Simulation summary

crystal  space group  case  measured  method  remark  result
RuCo2Ga  Fm-3m, #225  -  -  PET-OMat-S (machine-learned potential)  -  E_f 0.02 eV atom⁻¹
Ga2BP3  I-4m2, #119  -  -  PBEsol  doubtful  average electronic part of the relative permittivity 11.21; directionally averaged long-wavelength refractive index 3.348
GaSb  -  -  formation enthalpy = -45.91 kJ/mol (298 K, tin solution calorimetry)  r2SCAN+rVV10  doubtful: it includes the strain energy of another functional's geometry  E_f -0.20 eV atom⁻¹
NbWSi  Pnma, #62  -  -  PBEsol  -  lowest optical phonon frequency at Γ (imaginary shown as negative) 92.28 cm-1
3R-AgAlO2  -  biaxially strained by -0.5% in the (0001) plane  -  LDA  -  energy relative to the unstrained structure 0.837 meV/atom; half-trace of the in-plane stress tensor (compression negative) -2.013 GPa
In5GaSe3S3  P3m1, #156  biaxially strained by +0.75% in the (0001) plane  -  LDA  -  volume per atom 26.0 Å^3/atom
Ca2SrCl6  P-62m, #189  cell parameters taken from Ca2SrBr6  -  HSE06  -  calculated direct band gap 5.529 eV
Li2SnGeSe4  Cm, #8  -  -  PBEsol  -  electron effective mass 0.32 mₑ
CsCaP  P4/nmm, #129  under 4 GPa pressure  -  PBE0  -  calculated direct band gap 3.743 eV
baddeleyite-type HfO2  -  under 2 GPa pressure  HfO2 (monoclinic, P21/c) at ambient pressure: band gap = 5.8 eV  DD-RSH-CAM  -  calculated Eg 6.70 eV
La2YO3  P-3m1, #164  -  -  MACE-MPA-0 (machine-learned potential)  -  volume per atom 15.9 Å^3/atom
BeAlGaTe3Se  P1, #1  -  -  B3LYP+SOC  -  transverse sound velocity vt of the polycrystalline aggregate 2.309 km s⁻¹; Debye temperature derived from elastic moduli 248.0 K
BaCaIn2Al2Te8  P422, #89  -  -  r2SCAN  without LO-TO splitting  ω_max(Γ) 323 cm-1
SrScCuTe3  Cmcm  -  -  LDA  -  volume per atom 25.7 Å^3/atom
Co3Si  P63/mmc, #194  uniaxial strain ε = -2.4% along [0001]  -  MS-B86bl  -  mean density of states in a window of roughly ±0.2 eV centred on EF 0.809 states/eV per atom; energy relative to the unstrained structure 9.055 meV/atom; stress along the uniaxial loading direction (positive for tension) -11.98 GPa
ZrGa2-type TiAl2  -  shear strain of +2.25% between the [100] and [001] directions  -  HSE06  -  mean density of states in a window of roughly ±0.2 eV centred on EF 0.294 states/eV per atom; energy relative to the unstrained structure 2.499 meV/atom; σ_shear 2.279 GPa
enargite-type Cu3PS4  -  biaxially strained by -1.5% in the (010) plane  -  MS0  -  calculated Eg 1.61 eV
Zr2Pt2GaSb  I-42d  +1.6% uniaxial strain along [110]  -  r2SCAN  -  lattice parameter a 6.334 Å; unit cell dimension c 12.48 Å; theoretical density 10.13 g/cm³; mean NN distance 2.682 Å; smallest first-neighbour distance of platinum 2.660 Å; maximum first-shell bond length around platinum 2.803 Å
KAg2  Imma, #74  cell parameters taken from KIn2  -  PET-OMAD-S (machine-learned potential)  -  lowest optical phonon frequency at Γ (imaginary shown as negative) -35.34 cm-1
BaAu5  P6/mmm, #191  -  -  PBEsol  -  mean density of states in a window of roughly ±0.4 eV centred on EF 0.407 states/eV per atom; largest normal-mode wavenumber at the simulation cell's Brillouin-zone center 169.3 cm-1
NbNi2Al  P4/mmm, #123  -  -  PBEsol  doubtful  c-axis Drude plasma frequency 4.919 eV
Cd3Zn3S2Se4  P3m1, #156  +1.6% strain along [1-100], no Poisson relaxation  -  Stillinger-Weber (force field)  -  lowest optical phonon frequency at Γ (imaginary shown as negative) 36.28 cm-1
InGaSSe  Cm  -2.25% biaxial strain in the (001) plane, other dimensions held  -  r2SCAN+D3(BJ)  -  mean NN distance 2.428 Å; smallest first-neighbour distance of gallium 2.346 Å; maximum first-shell bond length around gallium 2.571 Å
SrZnGeS4  I-4, #82  -  -  HSE06  -  E_f -1.11 eV atom⁻¹
A15 Mo3Si  -  cell parameters taken from Mo3Al  -  PBEsol  doubtful  mean density of states in a window of roughly ±0.2 eV centred on EF 0.435 states/eV per atom
LaFeGe  I41md, #109  -  -  r2SCAN  not the ground state  mean density of states in a window of roughly ±0.2 eV centred on EF 0.619 states/eV per atom; electron spin polarization in an energy window around EF -38.73 %; largest local magnetic moment (spin contribution) 2.919 Bohr magnetons
MgPt2In  I4/mmm  -  -  PBEsol  -  lowest optical phonon frequency at Γ (imaginary shown as negative) 82.45 cm-1; basal-plane ρe-ph at 300 K 6.001 μΩ-cm; c-axis electron-phonon resistivity at 300 K 2.507 μΩ-cm; electron-phonon coupling parameter 0.165; average distance an electron travels between collisions at 300 K 34.15 nm
MgIr2Ga  P4/mmm, #123  -  -  r2SCAN  -  mean density of states in a window of roughly ±0.2 eV centred on EF 0.250 states/eV per atom; mean Fermi velocity ⟨vF⟩ 9.576 10⁵ m/s
AgInTe2  I-42d  +0.75% uniaxial strain along [110]  unstrained AgInTe2 (I-42d): volume = 33.02 Å³/atom (diffraction)  HSE06  -  volume per atom 34.3 Å^3/atom
hexagonal BN  -  under 2 GPa pressure  BN (hexagonal layered, P63/mmc): smallest direct gap = 6.36 eV (film, 300 K, photocurrent excitation spectroscopy)  HSE06  -  calculated direct band gap 5.847 eV
InAl2BN4  P-42m, #111  -  -  r2SCAN50  -  calculated direct band gap 6.251 eV
ZrNiCuIn  F-43m, #216  -  -  PET-OMat-S (machine-learned potential)  -  Voigt–Reuss–Hill shear modulus 49.00 GPa; E_Hill 130.1 GPa; C11 165.6 GPa; C12 106.0 GPa; C44 68.38 GPa; polycrystalline Poisson's ratio ν (Hill average) 0.328